First-principles data

formula & space group & case & experimental value & method & remark & result \\
\hline
FeCo3PtNi3 & P-4m2 & Al substituting for Co (next to 4 Co, 4 Ni and 4 Pt), 1 in 12 & - & GGA-PBEsol & - & density of states within about 0.4 eV of the Fermi level 1.090 states/eV per atom; spin polarisation near the Fermi level -53.53 %; net spin moment of the cell 36.87 μB; largest spin moment on one atom 2.646 μB \\
SrCo2As2 & I4/mmm & (101) surface, 7.5 Å film & - & GGA-PBE & - & mean distance to the nearest neighbour 2.456 Å; distance between the film's outermost nuclei 6.365 Å; shortest distance between two atoms 2.243 Å \\
Ga2In2Se3Te & - & As-on-Se substitution (site 3 of 3) in a sheet, with 16.7% arsenic & - & GGA-PBE & doubtful: the moment doesn't fit the electron count, so bands are partly filled on this k-mesh & net spin moment of the cell 0.838 μB; largest spin moment on one atom 0.331 μB \\
(10-10) L11 CuNi surface & - & d_slab = 3.6 Å & - & MEAM (force field) & - & surface energy 1.55 J/m2 \\
AlGa2N3 & Cm & - & - & GGA-PBE & - & lattice constant a 11.73 Å; lattice constant b 3.188 Å; lattice constant c 7.566 Å; density 5.067 g/cm³; mean distance to the nearest neighbour 1.931 Å; β of the conventional cell 105.1 ° \\
(010) ordered GeS0.5Se0.5 surface & Cm & d_slab = 9.6 Å & - & RPBE & - & electron affinity 3.92 eV \\
LiBC5 & Amm2 & neutral N interstitial, 28-atom cell, from the pure elements & - & GGA-PBE & - & defect formation energy 3.29 eV \\
Mg2Sn3Ge3O8 & Pm & - & - & WC & - & volume 14.5 Å³/atom \\
γ-TaNO & - & - & smallest direct gap 2.59 eV (powder, optical) & HSE06@PBE & - & calculated smallest direct gap 3.749 eV \\
sodium monosulfide (Na2S) & Fm-3m & (110)-oriented surface, d_slab = 20.3 Å & - & HSE06@PBE & - & calculated band gap 3.37 eV \\
ZrHfNi3CoSi4 & P2 & - & - & GGA-PBE & doubtful: it includes the strain energy of another functional's geometry & energy of formation -0.76 eV/atom \\
NaYSe2 & R-3m & - & - & GGA-PBEsol & - & volume 24.9 Å³/atom \\